Computed values

compound, symmetry, case, method, volume per atom [A^3/atom], lab value
α-Ti, -, -, DFT (LDA), 16.1, volume = 17.66 Å³/atom (diffraction)
Zn₃Pb₃S₅Te, P3m1, -, PET-OMAD-S (machine-learned potential), 27.2, -
NbP, I4₁md, -1% biaxial strain in the (001) plane, PET-OMat-S (machine-learned potential), 16.0, -
c-Si, -, -, DFT-r2SCAN, 20.2, "volume = 20.02 Å³/atom (300 K, diffraction)"
GaCuSeTe, I2₁2₁2₁, -, PET-MAD-S 1.6 (machine-learned potential), 24.6, -
Ti₂Ba₂Se₃Te₃, P6̄m2, -, MACE-MPA-0 (machine-learned potential), 29.9, -
Al₃PAs₂, Imm2, -0.5% uniaxial strain along [010], PET-OMat-S (machine-learned potential), 22.5, -
Ti₅Hf₂N₇, C2/m, C2/m order with 43% unlike pairs, DFT-PBEsol, 10.0, -